DFT results

monoclinic TiPd2NiSi4 (Pm) was studied in DFT (r2SCAN), where its density of states N(E) averaged over approximately EF ± 0.4 eV equals 0.405 states/eV per atom.
Within PET-OMat-S (machine-learned potential), rhombohedral Co2PdNi4 (R-3m) is found to have a polycrystalline shear modulus in the Voigt-Reuss-Hill approximation of 90.34 GPa, a VRH Young's modulus of 231.4 GPa, an elastic tensor component C11 of 326.1 GPa, an elastic tensor component C12 of 124.7 GPa, an elastic tensor component C13 of 87.33 GPa and an elastic tensor component C33 of 333.3 GPa.
Within DFT-PBEsol, Mo7RuN8 (P-3m1) (-1.5% biaxial strain in the (0001) plane, other dimensions held) is found to have a density of states N(E) averaged over approximately EF ± 0.4 eV of 0.457 states/eV per atom, a strain-induced change in total energy of 12.89 meV/atom and a mean biaxial stress (tension positive) of -13.85 GPa.
hexagonal B2NP (P-6m2) was studied in rev-vdW-DF2, where its theoretical density equals 2.240 g/cm³, its average distance from each atom to its closest neighbor equals 1.688 Å, its lattice parameter along the a axis equals 2.923 Å and its mean P-site bond distance (CN = 3) equals 1.688 Å.
Within optB88-vdW, orthorhombic GeSiO4 (Cmmm) (+3% [010] uniaxial strain) is found to have a strain-induced change in total energy of 10.03 meV/atom and a stress along the uniaxial loading direction (positive for tension) of 11.35 GPa.
tetragonal Nb3P (I-42m) was studied in DFT-PBEsol, where its density of states N(E) averaged over approximately EF ± 0.4 eV equals 0.836 states/eV per atom.
monoclinic ZrSiC2 (Pm) was studied in DFT (r2SCAN), where its heat of formation equals -0.2 eV/atom.
monoclinic CsFeV2O7 (P2/c) was studied in PBE+U, where its lattice parameter along the a axis equals 8.989 Å, its unit-cell parameter b equals 5.019 Å, its c-axis length equals 7.037 Å and its conventional unit-cell parameter β equals 100.3 deg.
trigonal WSTe (P-3m1) was studied in r²SCAN+rVV10, where its theoretical E_gap equals 0.3 eV.
ZrSiO4 (C2/m) was studied in DFT-PBEsol (remark: without LO-TO splitting), where its highest Γ-point phonon frequency equals 1032 1/cm. When ZrSiO4 (zircon, tetragonal, I41/amd) is measured, the highest zone-centre phonon is 1008 cm⁻¹ (Raman spectroscopy).
Within DFT-PBE, quaternary Heusler VMnCoAl (remark: without LO-TO splitting) is found to have a highest Γ-point phonon frequency of 367 1/cm.
Within PET-MAD-S 1.6 (machine-learned potential), GaAlN2 (R-3m) (+2% biaxial strain in the (0001) plane, other dimensions held) is found to have a strain-induced change in total energy of 14.74 meV/atom and a mean biaxial stress (tension positive) of 12.95 GPa.
monoclinic In2GaAlAs3P (Cm) was studied in PBE+D3, where its directionally averaged hole effective mass (harmonic mean) equals 0.109 m_0.
orthorhombic SiHfS4 (Cmmm) was studied in DFT-PBEsol, where its theoretical density equals 4.813 g/cm³, its average distance from each atom to its closest neighbor equals 2.342 Å, its lattice parameter along the a axis equals 8.115 Å, its unit-cell parameter b equals 8.292 Å, its c-axis length equals 3.434 Å and its mean Si-site bond distance (CN = 6) equals 2.312 Å.
Within DFT (LDA), trigonal In3P2Sb (P3m1) is found to have a lattice parameter along the a axis of 4.267 Å, a c-axis length of 10.51 Å, a theoretical density of 5.293 g/cm³ and an average distance from each atom to its closest neighbor of 2.567 Å.
hexagonal TmMnAl9 (P63/mmc) was studied in DFT-PBE, where its V/N equals 17 Å3/atom.